Simulation summary

triclinic V₃Cl₅F in P-1, #2 | r2SCAN+U+rVV10 | E_form: -1.77 eV per atom
monoclinic Tl₂Ba₂O₅ in Cc, #9 | r²SCAN | E_form: -1.77 eV per atom
monoclinic Mn₃RuSnSb₃ in C2/c, #15 | r²SCAN | volume: 20.4 Å^3/atom
tetragonal CrCl₂ in I4₁/amd, #141 | r2SCAN+U | calculated density: 2.83 g/cm^3 | energy relative to the most stable decomposition products: -88 meV/atom [experimental value: CrCl2 (orthorhombic, Pnnm): density 2.878 g/cm³]
ScTi2CuB5 in P-3m1 | r²SCAN | shear modulus: 152 GPa | E-modulus: 360 GPa
monoclinic CaNiSi₂O₆ in C2/c, #15 | PBEsol | W (frontier d-orbital bandwidth): 0.50 eV | largest hopping integral in the frontier d bands: 0.080 eV | spread in frontier d-orbital energies εd: 0.00 eV
orthorhombic Rb₂CrI₂Cl₂ in Cmce, #64 | r2SCAN+rVV10 fit to orders, Monte Carlo | Curie temperature from exchange parameters fitted to energies of magnetic configurations: 157 K
TiH in Pnma | PBEsol | volume: 9.4 Å^3/atom
monoclinic KCaBiI₆ in C2, #5 | vdW-DF-cx | E_form: -1.05 eV per atom
orthorhombic PdHg in Imma, #74 | r²SCAN | E_form: -0.20 eV per atom [experimental value: PdHg (P4/mmm): formation enthalpy -11.3 kcal/mol]
Eu2GeS4 in Ama2 | PBE | calculated density: 4.78 g/cm^3 | cohesive energy per atom: 4.23 eV per atom [experimental value: Eu2GeS4 (monoclinic): density 4.86 g/cm³ (directly measured)]
NiTi2Te4 in C2/m | PBE | shear modulus: 34 GPa | E-modulus: 87 GPa
SiPNCl6 in P1 | r2SCAN+D4 | total magnetic moment per atom: 0.00 μ_B/atom
trigonal Ba₃Bi₂Si₃O₁₂ in P-3, #147 | HSEsol | volume: 15.8 Å^3/atom
trigonal Ca₇N in P-3m1, #164 | r2SCAN+rVV10 | E_form: -0.31 eV per atom
NH3BH3 in Pmn21 | PBE | total magnetic moment per atom: 0.00 μ_B/atom
orthorhombic Tl₂Ra₂O₅ in Pbam, #55 | r²SCAN | E_form: -1.67 eV per atom
hexagonal CsMgF₃ in P6₃/mmc, #194 | r2SCAN0 | E_form: -3.55 eV per atom
hexagonal NiWN₂ in P6₃/mmc, #194 | r²SCAN | calculated density: 11.81 g/cm^3 | energy relative to the most stable decomposition products: 94 meV/atom | cohesive energy per atom: 5.81 eV per atom
monoclinic Fe(OH)₂F in C2, #5 | a study of an altermagnet's splitting in HSE06 (with r2SCAN's k-mesh correction) | mean AM spin splitting at the HSE06 level: 0.083 eV
orthorhombic Li₂AuCl₃ in C222, #21 | HSE06 | volume: 23.6 Å^3/atom
orthorhombic SnS in Ama2, #40 | HSE06 | calculated min. direct gap: 1.14 eV [experimental value: SnS (orthorhombic alpha, Pnma): smallest direct gap 1.5 eV]
orthorhombic RbCuHgF₆ in Imma, #74 | r²SCAN | calculated density: 5.55 g/cm^3 | energy relative to the most stable decomposition products: -14 meV/atom | cohesive energy per atom: 3.17 eV per atom
triclinic Na₇Bi₃O₁₀ in P-1, #2 | r2SCAN+D3 | total magnetic moment per atom: 0.00 μ_B/atom